DFT results

HSE06 gives ordered Hf0.5Ti0.5ZrO (No. 1) (P = 3 GPa) a mean atomic volume of 14.6 Å³ per atom.
r2SCAN gives ordered Sn0.2Ge0.8S0.6Te0.4 (No. 160) (ε_biax = +2.4% in the (0001) plane, all other strains zero) a mh* (harmonic average over directions) of 0.454 m_0, an E_strained − E_unstrained of 9.609 meV atom⁻¹ and an average in-plane stress (tensile positive) of 2.595 GPa.
RPA@r2SCAN predicts that CaB2S4 (No. 87) has an enthalpy of formation of -1.10 eV atom⁻¹.
r2SCAN gives Mg2La3YO8 (No. 38) a computed E_gap of 3.06 eV.
revTPSS gives In2Al3AsP4 (R3m) an average electron effective mass of 0.34 m_0.
PBEsol predicts that ordered LaZnSi0.25Ge0.75 (No. 5) has an enthalpy of formation of -0.67 eV atom⁻¹.
r2SCAN predicts that Y3As2Bi (No. 164) (P3m1 ordering, 17% unlike pairs) has a computed E_gap of 0.00 eV.
r2SCAN gives CaCuFeGe2 (I-4m2) (remark: not the ground state) an electronic DOS in a window of about ±0.2 eV centered on the Fermi energy of 0.544 states/eV per atom, a spin polarization P close to the Fermi level of -40.22 % and a maximum local spin moment of 2.828 μB.
SOGGA predicts that Y7Ni2TeSe (No. 44) has a computed E_gap of 0.00 eV.
revPBE0 predicts that LiLa2TaO6 (No. 14) has a lowest optical-branch frequency at the BZ center (negative for an imaginary mode) of 58.14 cm⁻¹.
HSE06+D3(BJ) gives C10H20MgO12 (No. 2) a mean atomic volume of 8.5 Å³ per atom. In the lab, it shows a volume of 8.84 Å³/atom (296 K, diffraction).
r2SCAN gives Mo4IrRhCu2 (No. 123) (-1.5% equibiaxial strain in (001)) an εzz (z normal to the (001) plane) of 1.548 %.